PBE+D3(BJ) predicts that ordered WS1.5Se0.5 [P-3m1, trigonal] (ordered, space group P-3m1, 20% unlike pairs) has a density of 8.349 g/cm³, a mean distance to the nearest neighbour of 2.430 Å, a lattice constant a of 3.184 Å and a lattice constant c of 24.60 Å.

DFT-PBEsol predicts that CsRbAgInCl6 [F-43m, cubic] has a density of 3.920 g/cm³, a mean distance to the nearest neighbour of 2.766 Å, a lattice constant a of 10.35 Å and a mean distance from the Cl site to its 2 nearest neighbours of 2.587 Å.

DFT-PBE predicts that ordered K0.8Na0.2Cl [Immm, orthorhombic] (at 4 gigapascals) has a density of 2.280 g/cm³, a mean distance to the nearest neighbour of 2.913 Å and a shortest distance from Na to another atom of 2.781 Å.

Experimentally, Ni (Fm-3m) has a density of 8.9 g/cm³ (fcc, 298 K) and a = 3.524 Å (fcc). DFT (LDA) predicts that face-centered cubic Ni has a density of 9.690 g/cm³, a mean distance to the nearest neighbour of 2.423 Å, a lattice constant a of 3.427 Å and a mean distance from the Ni site to its 12 nearest neighbours of 2.423 Å.

DFT-PBEsol gives ordered NiS0.5Se0.5 [R-3m, rhombohedral] a density of 6.981 g/cm³, a mean distance to the nearest neighbour of 2.339 Å, a lattice constant a of 3.403 Å, a lattice constant c of 16.25 Å and a mean distance from the Ni site to its 6 nearest neighbours of 2.391 Å.

When Nb5N6 (P63/mcm) is measured, a = 5.193, c = 10.38 Å (diffraction). DFT-PBE predicts that Nb5N6 [P63/mcm] has a density of 7.409 g/cm³, a mean distance to the nearest neighbour of 2.156 Å, a lattice constant a of 5.224 Å, a lattice constant c of 10.40 Å and a mean distance from the Nb site to its 6 nearest neighbours of 2.172 Å.

When Co (P63/mmc) is measured, the density is 8860 kg/m³ (at STP). When Co (bct (tetragonally distorted bcc), I4/mmm) is measured, a = 2.87, c = 2.792 Å (pseudomorphic strained film on Fe(001), up to 15 A thick, quantitative LEED). DFT-PBEsol predicts that Co [I4/mmm, tetragonal] has a density of 9.287 g/cm³, a mean distance to the nearest neighbour of 2.395 Å, a lattice constant a of 2.836 Å, a lattice constant c of 2.621 Å and a mean distance from the Co site to its 10 nearest neighbours of 2.440 Å.

When CdS (Fm-3m) is measured, a = 5.464 Å (powder). When CdS (hexagonal, P63mc) is measured, the density is 4.82 g/cm³ (298 K). DFT-PBEsol gives rock-salt CdS a density of 6.075 g/cm³, a mean distance to the nearest neighbour of 2.703 Å, a lattice constant a of 5.406 Å and a mean distance from the Cd site to its 6 nearest neighbours of 2.703 Å.

DFT-PBE predicts that NiPt7Si8 [Pm, monoclinic] has a density of 11.42 g/cm³, a mean distance to the nearest neighbour of 2.408 Å, a lattice constant a of 5.600 Å, a lattice constant b of 7.173 Å, a lattice constant c of 5.971 Å and a β of the conventional cell of 90.16 °.

As measured, RbCuO (I4/mmm) has a = 9.541, c = 5.812 Å (diffraction). DFT-r2SCAN predicts that RbCuO [I4/mmm] (started as I4/m) has a density of 4.175 g/cm³, a mean distance to the nearest neighbour of 2.168 Å, a lattice constant a of 9.495 Å, a lattice constant c of 5.823 Å and a shortest distance from Cu to another atom of 1.827 Å.

DFT-PBEsol gives Sr2CaMoO6 [Fm-3m] a density of 4.891 g/cm³, a mean distance to the nearest neighbour of 2.134 Å, a lattice constant a of 8.208 Å and a mean distance from the Sr site to its 12 nearest neighbours of 2.906 Å.

DFT-PBE predicts that PbVO4 [I41/amd, tetragonal] has a density of 6.086 g/cm³, a mean distance to the nearest neighbour of 1.842 Å, a lattice constant a of 7.333 Å, a lattice constant c of 6.538 Å and a mean distance from the Pb site to its 8 nearest neighbours of 2.469 Å.

DFT-PBEsol predicts that ScPb2BiO6 [P4/mmm, tetragonal] has a density of 9.007 g/cm³, a mean distance to the nearest neighbour of 2.192 Å, a lattice constant a of 4.139 Å, a lattice constant c of 8.224 Å and a mean distance from the Bi site to its 6 nearest neighbours of 2.062 Å.

DFT-PBE predicts that PdNi2 [I4/mmm] (spins alternating (100) planes) has a density of 9.997 g/cm³ and a mean distance to the nearest neighbour of 2.501 Å.

DFT-r2SCAN predicts that HfSi3O8 [Fmm2, orthorhombic] has a density of 2.670 g/cm³, a mean distance to the nearest neighbour of 1.635 Å, a lattice constant a of 5.444 Å, a lattice constant b of 12.90 Å, a lattice constant c of 13.84 Å and a mean distance from the Hf site to its 4 nearest neighbours of 1.919 Å.

DFT-PBEsol gives MnTaC2 [Amm2, orthorhombic] a density of 11.67 g/cm³, a mean distance to the nearest neighbour of 1.854 Å, a lattice constant a of 2.652 Å, a lattice constant b of 3.742 Å, a lattice constant c of 7.452 Å and a mean distance from the Ta site to its 15 nearest neighbours of 2.534 Å.

DFT-PBE predicts that InGaSbAs [R3m, rhombohedral] has a density of 5.263 g/cm³, a mean distance to the nearest neighbour of 2.654 Å, a lattice constant a of 4.384 Å, a lattice constant c of 21.68 Å and a mean distance from the Sb site to its 4 nearest neighbours of 2.759 Å.

DFT-PBEsol predicts that AgIn [Cmmm, orthorhombic] has a density of 9.227 g/cm³, a mean distance to the nearest neighbour of 2.836 Å, a lattice constant a of 3.090 Å, a lattice constant b of 5.453 Å, a lattice constant c of 4.756 Å and a mean distance from the In site to its 10 nearest neighbours of 3.006 Å.

rev-vdW-DF2 predicts that ScB2N3 [Fmm2, orthorhombic] has a density of 2.553 g/cm³, a mean distance to the nearest neighbour of 1.546 Å, a lattice constant a of 2.680 Å, a lattice constant b of 6.783 Å, a lattice constant c of 15.54 Å and a mean distance from the Sc site to its 3 nearest neighbours of 1.979 Å.

DFT-PBE predicts that InAlAsP [P3m1, trigonal] has a density of 4.123 g/cm³, a mean distance to the nearest neighbour of 2.458 Å, a lattice constant a of 4.124 Å, a lattice constant c of 6.772 Å and a mean distance from the P site to its 4 nearest neighbours of 2.511 Å.

DFT-PBEsol gives TiTaWCo9 [P4mm, tetragonal] a density of 11.64 g/cm³, a mean distance to the nearest neighbour of 2.488 Å, a lattice constant a of 3.556 Å, a lattice constant c of 10.64 Å and a mean distance from the W site to its 12 nearest neighbours of 2.498 Å.

DFT-PBEsol predicts that ZrTaC [R3m, rhombohedral] has a density of 10.43 g/cm³, a mean distance to the nearest neighbour of 2.201 Å, a lattice constant a of 3.199 Å, a lattice constant c of 15.32 Å and a mean distance from the Zr site to its 3 nearest neighbours of 2.279 Å.

DFT-PBEsol gives Pt2LaZn [P4/mmm] a density of 13.24 g/cm³, a mean distance to the nearest neighbour of 2.801 Å, a lattice constant a of 3.352 Å, a lattice constant c of 6.634 Å and a mean distance from the La site to its 12 nearest neighbours of 3.165 Å.

DFT-PBEsol predicts that Ba2ZrTiO6 [P4mm, tetragonal] has a density of 6.224 g/cm³.

DFT-r2SCAN predicts that In6N5P [P3m1, trigonal] has a density of 6.407 g/cm³, a mean distance to the nearest neighbour of 2.197 Å, a lattice constant a of 3.633 Å, a lattice constant c of 17.91 Å and a mean distance from the In site to its first shell of neighbours of 2.189 Å.

DFT-PBE gives HfV3Si3Ge [Pm, monoclinic] a density of 6.910 g/cm³, a mean distance to the nearest neighbour of 2.483 Å, a lattice constant a of 4.947 Å, a lattice constant b of 3.739 Å, a lattice constant c of 6.343 Å and a β of the conventional cell of 91.22 °.

PBE+D3(BJ) gives MoSSe [P-3m1, trigonal] a density of 6.207 g/cm³, a mean distance to the nearest neighbour of 2.464 Å, a lattice constant a of 3.210 Å and a lattice constant c of 24.81 Å.

DFT-PBE gives Li2NbSbO6 [R3, rhombohedral] a density of 4.620 g/cm³, a mean distance to the nearest neighbour of 1.992 Å, a lattice constant a of 5.277 Å, a lattice constant c of 14.51 Å and a mean distance from the Sb site to its 6 nearest neighbours of 2.023 Å.

DFT-PBEsol predicts that ordered Sn0.75Si0.25C [P-43m, cubic] (+0.5% equibiaxial strain in (001)) has a density of 6.228 g/cm³, a mean distance to the nearest neighbour of 2.022 Å, a shortest distance from C to its first shell of neighbours of 1.932 Å, a longest distance from C to its first shell of neighbours of 2.173 Å and a strain normal to the (001) plane of -0.450 %.

In experiments on ZrSiO4 (zircon, I41/amd), the density is 4670 kg/m³. DFT-r2SCAN predicts that ZrSiO4 [P321, trigonal] has a density of 2.504 g/cm³, a mean distance to the nearest neighbour of 1.755 Å, a lattice constant a of 5.309 Å, a lattice constant c of 9.958 Å and a mean distance from the Zr site to its 4 nearest neighbours of 1.954 Å.

DFT-r2SCAN gives HfTa2N3 [P2/m, monoclinic] a density of 14.75 g/cm³, a mean distance to the nearest neighbour of 2.199 Å, a lattice constant a of 5.468 Å, a lattice constant b of 3.133 Å, a lattice constant c of 7.657 Å and a β of the conventional cell of 90.23 °.

In experiments on Sn (Fd-3m), the density is 5.75 g/cm³ (grey tin, 293 K). DFT-PBE predicts that α-Sn [Fd-3m] (remark: doubtful) has a density of 5.355 g/cm³.